[vdW-DF-cx] MnFePtNi5 (No. 123) (remark: doubtful: it includes the strain energy of another functional's geometry): energy of formation = -0.11 eV per atom
[GGA-PBEsol] Hf3TiO8 (Immm), +1.5% biaxial strain in the (001) plane: calculated smallest direct gap = 2.496 eV
[GGA-PBE] Mn2PCl (R-3m), at 4.5 GPa: change in volume = -6.961 %
[MACE-MPA-0 (machine-learned potential)] CdZn6O7 (No. 44): energy of formation = -1.50 eV per atom
[GGA-PBE] PdNi2Si3 (No. 99): calculated band gap = 0.00 eV
[vdW-DF-cx] tetragonal perovskite SRO (No. 140), -2.4% (001) biaxial strain: net moment = 0.28 μB per atom [measured: unstrained SrRuO3 (orthorhombic): saturation moment per atom 0.28 μB (low temperature)]
[MACE-MPA-0 (machine-learned potential)] Na3WN3 (Cc), +0.5% biaxial strain in the (010) plane: volume = 16.0 Å³ per atom [measured: unstrained Na3WN3 (Cc): volume 15.37 Å³/atom (293 K, diffraction)]
[GGA-PBE] ordered W0.5Mo0.5N (No. 194): density of states within about 0.4 eV of the Fermi level = 0.399 states/eV per atom, energy relative to the P3m1 order with 12% unlike pairs = 36.05 meV/atom
[GGA-PBEsol] NaSb (No. 123): density of states within about 0.2 eV of the Fermi level = 0.304 states/eV per atom, mean Fermi velocity = 11.77 10⁵ m/s
[GGA-PBE] FeSi-type ruthenium monosilicide (No. 198), [111] axis strained uniaxially by +3%: energy relative to the unstrained cell = 11.73 meV/atom, uniaxial stress, positive in tension = 9.330 GPa
[MACE-MPA-0 (machine-learned potential)] VSnTiSe6 (P3m1) (remark: doubtful: it includes the strain energy of another functional's geometry): energy of formation = -0.65 eV per atom
[PW91] B2 CoFe (Pm-3m): density of states within about 0.2 eV of the Fermi level = 0.716 states/eV per atom, mean Fermi velocity = 3.878 10⁵ m/s, spin polarisation near the Fermi level = -55.81 %, largest spin moment on one atom = 2.781 μB [measured: ordered moment 2.9 μB (for Fe)]